rhombohedral Mo3Ta4 (space group R3m, #160) was studied in PET-OMAD-S (machine-learned potential) (remark: without LO-TO splitting), where its top optical phonon equals 222 cm⁻¹.

Within r2SCAN, BeHg4Se3S2 (space group Imm2) (at 1 GPa) is found to have a lattice constant a of 4.029 Å, a lattice constant b of 4.075 Å, a lattice constant c of 30.40 Å, a density of 7.401 g/cm³, a mean distance to the nearest neighbour of 2.499 Å and a shortest distance from S to its first shell of neighbours of 2.237 Å.

Within PBEsol, monoclinic AuBiSe3Sr (space group P21/m, #11) (in the unit cell of BaAuBiSe3) is found to have a calculated band gap of 0.00 eV.

cubic Cd4Ga6O12S (space group I-43m, #217) was studied in SevenNet-l3i5+D3(BJ) (machine-learned potential), where its bulk modulus equals 93 GPa.

Within HSE06, triclinic Ag2BeSSiTe3 (space group P1, #1) is found to have a calculated smallest direct gap of 2.104 eV and a median energy of the optical transitions of 5.377 eV.

When Ba2BiO6Ta (R-3) is measured, the band gap is 3.2 eV (film, 40 nm, optical absorption). Within PBEsol, rhombohedral Ba2BiO6Ta (space group R-3, #148) (remark: doubtful: the cell's symmetry or starting geometry may have kept it from a lower structure) is found to have a calculated smallest direct gap of 2.470 eV.

cubic AlFe7 (space group Fm-3m, #225) was studied in SevenNet-0 (machine-learned potential), where its energy of formation equals -0.06 eV per atom.

tetragonal PtRhW6 (space group P4/mmm, #123) (at p = 3 GPa) was studied in r2SCAN, where its volume equals 15.4 Å³ per atom.

Ca2ScBiO6 (space group Fm-3m) was studied in PBEsol, where its calculated smallest direct gap equals 2.338 eV.

monoclinic Mg3N4PbSr (space group Cm, #8) was studied in CAM-B3LYP, where its calculated band gap equals 4.24 eV.

Within Stillinger-Weber (force field), trigonal Hg4S3Te3Zn2 (space group P3m1, #156) (at p = 6 GPa) is found to have a volume of 25.2 Å³ per atom.

Experiment gives Zn3P2 (P42/nmc) at ambient pressure a volume of 18.59 Å³/atom (diffraction). alpha-Zn3P2 (space group P42/nmc) (at 10 GPa) was studied in PBEsol, where its volume equals 16.1 Å³ per atom.